Calculated properties

1. Co4CuSe8 [F-43m], -1% biaxial strain parallel to (111): DFT (PBEsol) cell volume per atom 18 Å³/atom
2. PdCo2PtIn2 [P3m1]: r²SCAN+rVV10 cell volume per atom 16 Å³/atom
3. Mo2W2PdPt7 [Pmm2], +0.75% biaxial strain parallel to (001): DFT (PBEsol) cell volume per atom 15 Å³/atom
4. PbSn2ZnTe4 [Pmm2], at p = 1 GPa: DFT (PBEsol) cell volume per atom 29 Å³/atom
5. C6H8N2O2 [P21/c], at 0.5 GPa: r²SCAN+D3(BJ) cell volume per atom 8 Å³/atom [measured: C6H8N2O2 (P21/c) at ambient pressure: volume 9.13 Å³/atom (100 K, diffraction)]
6. NaSrPbNbO6 [F-43m]: DFT (PBEsol) cell volume per atom 14 Å³/atom
7. Nb2CrRu [Fm-3m]: DFT-LDA cell volume per atom 15 Å³/atom
8. Y4N3 [R-3m], at p = 8 GPa: r2SCAN meta-GGA cell volume per atom 16 Å³/atom